First-principles data

We ran PBE on cubic perovskite caesium cadmium fluoride and found that its ρ_calc is 5.290 g/cm^3, its nearest-neighbor distance averaged over all atoms is 2.470 angstrom, its unit-cell parameter a is 4.561 angstrom and its average nearest-neighbor distance at the 6-coordinate Cd site is 2.281 angstrom. In the lab, it shows a density of 5.639 g/cm³ (perovskite (cubic), 298 K, X-ray) and a = 4.465 Å (295 K, X-ray diffraction).
When Pb2BiTaO6 [Amm2, #38] is calculated with r2SCAN, the maximum first-shell bond length around bismuth is 2.407 angstrom.
When TaW [Cmmm, #65] is calculated with rev-vdW-DF2, the B0 is 251 GPa.
We ran PBE on HfZrC2 [R-3m, #166] (+2% (0001) biaxial strain) and found that its minimum optical phonon frequency ω_min at the Γ point (imaginary modes negative) is 151.4 1/cm.